When Hg2PaCl5 (I4/mmm) is calculated with r2SCAN+rVV10, the volume is 31.6 Å³ per atom.
We ran DFT-r2SCAN on Ca3Zn4Ge4 (Immm) and found that its volume is 19.5 Å³ per atom.
When Tl3TeCl (C2/m, No. 12) is calculated with r2SCAN+rVV10, the volume is 32.8 Å³ per atom.
When AuSrBa (C2/m, No. 12) is calculated with r2SCAN+rVV10, the volume is 45.1 Å³ per atom.
When GdI3·9H2O (Pmmn, No. 59) is calculated with r2SCAN+rVV10, the volume is 12.6 Å³ per atom. In the lab, it shows a volume of 13.04 Å³/atom (diffraction).
When Be2CeKH8 (R-3m, No. 166) is calculated with DFT-r2SCAN, the volume is 11.1 Å³ per atom.
When ZnCaBaS3 (Cmcm, No. 63) is calculated with DFT-r2SCAN, the volume is 24.6 Å³ per atom.
When Pt3La2Ge4Si (P-4m2, No. 115) is calculated with DFT-r2SCAN, the volume is 19.5 Å³ per atom.
We ran DFT-r2SCAN on InPd14Sb (P4/mmm, No. 123) and found that its volume is 15.5 Å³ per atom.
When spinel Mn3Cu3O8 is calculated with r2SCAN+U, the volume is 10.2 Å³ per atom.
We ran r2SCAN+rVV10 on In2GeI8 (C2/m, No. 12) and found that its volume is 41.5 Å³ per atom.
When Sn4AlMg3Ba2 (P-4m2, No. 115) is calculated with DFT-r2SCAN, the volume is 28.7 Å³ per atom.
When Sn2BaS3 (C2/c, No. 15) is calculated with r2SCAN+rVV10, the volume is 28.4 Å³ per atom. In experiments on Sn2BaS3 (P21/m), the volume is 26.70 Å³/atom (diffraction).
When V2Te3Se (C2/m, No. 12) is calculated with r2SCAN+rVV10, the volume is 24.4 Å³ per atom.
We ran DFT-r2SCAN on Zn3LaAs3 (P63/mmc, No. 194) and found that its volume is 22.5 Å³ per atom. In the lab, Zn3LaAs3 (Pnma) shows a volume of 21.41 Å³/atom (296 K, diffraction).
We ran DFT-r2SCAN on Dy6SeO12 (R-3, No. 148) and found that its volume is 13.1 Å³ per atom.
When Ho4LiGe4 (Pnma, No. 62) is calculated with DFT-r2SCAN, the volume is 22.0 Å³ per atom.
When Hf3Al5 (Pmmm) is calculated with DFT-r2SCAN, the volume is 17.8 Å³ per atom.
When SnPaAc2N5 (Cmc21, No. 36) is calculated with DFT-r2SCAN, the volume is 16.7 Å³ per atom.
When C13H12F3NO2 (P21, No. 4) is calculated with r2SCAN+rVV10, the volume is 9.3 Å³ per atom.
When Pt3NiMg4 (I4/mmm, No. 139) is calculated with DFT-r2SCAN, the volume is 15.1 Å³ per atom.
When NbTl2KS4 (Pmn21, No. 31) is calculated with r2SCAN+rVV10, the volume is 31.4 Å³ per atom.
When Ga4Cu5Sr2 (Fmmm, No. 69) is calculated with DFT-r2SCAN, the volume is 18.4 Å³ per atom.
When IrMn3 (P4/mmm, No. 123) is calculated with DFT-r2SCAN, the volume is 13.9 Å³ per atom.
We ran DFT-r2SCAN on CsBrF6 (R-3) and found that its volume is 18.0 Å³ per atom. Measurements on it find a volume of 17.48 Å³/atom (diffraction).
When Zr4NiPd (Cmmm) is calculated with DFT-r2SCAN, the volume is 19.3 Å³ per atom.
We ran r2SCAN+rVV10 on C12H10N2O (Pc) and found that its volume is 9.2 Å³ per atom.
When RuCoCrSi (F-43m, No. 216) is calculated with DFT-r2SCAN, the volume is 11.9 Å³ per atom.
We ran r2SCAN+U on Mn2Ba2O5 (Imma, No. 74) and found that its volume is 14.8 Å³ per atom.
We ran DFT-r2SCAN on LiCsSO4 (P21/c, No. 14) and found that its volume is 16.2 Å³ per atom. When LiCsSO4 (Pnma) is measured, the volume is 16.19 Å³/atom (diffraction).
We ran DFT-r2SCAN on ZnAgZr (P63/mmc, No. 194) and found that its volume is 17.6 Å³ per atom.
When C11H18O3S2 (P21) is calculated with r2SCAN+rVV10, the volume is 8.8 Å³ per atom.